Computed values

Y2V2Si2C (space group C2/m) by r²SCAN => volume per atom 17 Å3/atom
MgMnSn (space group P4/nmm) by r²SCAN => volume per atom 21 Å3/atom
CaF2 (calcium fluoride) (space group Fm-3m) by r²SCAN => volume per atom 13 Å3/atom [observed: volume = 13.50 Å³/atom (100 K, diffraction)]
Sc5IrZn4 (space group P4/mmm) by r²SCAN => volume per atom 18 Å3/atom
C11H19NO4 (space group P1) by r2SCAN+rVV10 => volume per atom 8 Å3/atom [observed: volume = 9.08 Å³/atom (293 K, diffraction)]
Ni5Pt2 (space group C2/c) by r²SCAN => volume per atom 12 Å3/atom
ScCr6P4 (space group P-6m2) by r²SCAN => volume per atom 14 Å3/atom
In3Ga2 (space group C2/c) by r²SCAN => volume per atom 24 Å3/atom
CaPd2Al9 (space group I4_1/amd) by r²SCAN => volume per atom 17 Å3/atom
Tl2Pb2Te3 (space group C2/m) by r2SCAN+rVV10 => volume per atom 35 Å3/atom
NaAg2Bi3Se6 (space group C2/m) by r2SCAN+rVV10 => volume per atom 25 Å3/atom
SrCuAu (space group P-6m2) by r²SCAN => volume per atom 24 Å3/atom